Simulation summary

Calculations on neutral H_{i} in manganese diselenide (space group Pa-3) (24-atom cell) with GGA-PBEsol (remark: not the ground state) yield a DOS near E_F (about ±0.4 eV) of 0.667 states/eV per atom, a spin polarization near the Fermi level of -79.32 %, a net spin magnetic moment per cell of 7.285 μ_B and a maximum atom-resolved spin moment of 1.218 μ_B.
Calculations on hexagonal titanium diboride with GGA-PBE yield a DOS near E_F (about ±0.4 eV) of 0.135 states/eV per atom, a direction-averaged ω_p of 3.557 eV, an in-plane Drude plasma frequency of 3.660 eV, a c-axis Drude plasma frequency of 3.342 eV, a ⟨ρλ⟩ (orientational average) of 23.16 10⁻¹⁶ Ω m² and a basal-plane ρλ of 21.08 10⁻¹⁶ Ω m².
With GGA-PBE, we obtain for CaTaFe4 (space group F-43m) a DOS near E_F (about ±0.4 eV) of 0.748 states/eV per atom, a spin polarization near the Fermi level of 0.46 % and a maximum atom-resolved spin moment of 1.819 μ_B.
With GGA-PBEsol, we obtain for La2FeCoSi2 (space group P-4m2) (remark: doubtful: the average over energy may be far from the value at the Fermi level itself, and can even change the other way) a DOS near E_F (about ±0.4 eV) of 0.628 states/eV per atom.
Calculations on TaNbC2 (space group P-3m1) with RPBE yield a DOS near E_F (about ±0.4 eV) of 0.427 states/eV per atom.
In experiments on NdMn2Si2 (I4/mmm), the ordered moment is 2.83 μB (for Nd, 1.6 K, neutron diffraction). With r²SCAN+rVV10, we obtain for NdMn2Si2 (space group I4/mmm) a DOS near E_F (about ±0.4 eV) of 0.653 states/eV per atom, a spin polarization near the Fermi level of -16.37 % and a maximum atom-resolved spin moment of 2.978 μ_B.
Calculations on neutral V_{Ti} (site 2 of 2) in WTi3N4 (space group P-3m1) (32-atom cell) with GGA-PBEsol yield a DOS near E_F (about ±0.4 eV) of 0.409 states/eV per atom.
Calculations on As_{S} in cubic CuTi2S4 (12.5% As) with r²SCAN (remark: doubtful) yield a DOS near E_F (about ±0.4 eV) of 0.345 states/eV per atom.
Calculations on Se_{N} (next to 3 Hf and 3 Ti) in HfTi2N3 (space group P-3m1) (1 in 12) with GGA-PBE yield a DOS near E_F (about ±0.4 eV) of 0.430 states/eV per atom.
Calculations on Ag_{Cu} (next to 9 Al and 3 Cu) in Cu3Al5 (space group Pm) (8.33% Ag) with GGA-PBE yield a DOS near E_F (about ±0.4 eV) of 0.326 states/eV per atom.
Calculations on Zn_{Al} in AlBNSb (space group R3m) (14.3% Zn) with WC yield a DOS near E_F (about ±0.4 eV) of 0.112 states/eV per atom.
Calculations on Pt8In2As (space group P4/mmm) with rVV10 yield a DOS near E_F (about ±0.4 eV) of 0.473 states/eV per atom.
Calculations on Nb3Co5Ni3 (space group Cm) with GGA-PBE yield a DOS near E_F (about ±0.4 eV) of 1.157 states/eV per atom, a spin polarization near the Fermi level of -31.25 %, a maximum atom-resolved spin moment of 0.715 μ_B and an energy of mixing ΔE_mix (reference states: Nb3Co8 and Nb3Ni8, both in space group C2/m) of 25.19 meV/atom.
With GGA-PBEsol, we obtain for Bi_{Sb} in Th2SbN2 (space group I4/mmm) (under -2% of biaxial strain in the (001) plane, 1 in 5) a DOS near E_F (about ±0.4 eV) of 0.223 states/eV per atom.
Calculations on RuCo3GeSi3 (space group R3) with GGA-PBE yield a DOS near E_F (about ±0.4 eV) of 0.530 states/eV per atom, a spin polarization near the Fermi level of -28.46 % and a maximum atom-resolved spin moment of 0.316 μ_B.
With rev-vdW-DF2, we obtain for a neutral Mo-on-Nb antisite in NbMoAl10 (space group R-3) (48-atom cell) a DOS near E_F (about ±0.4 eV) of 0.217 states/eV per atom.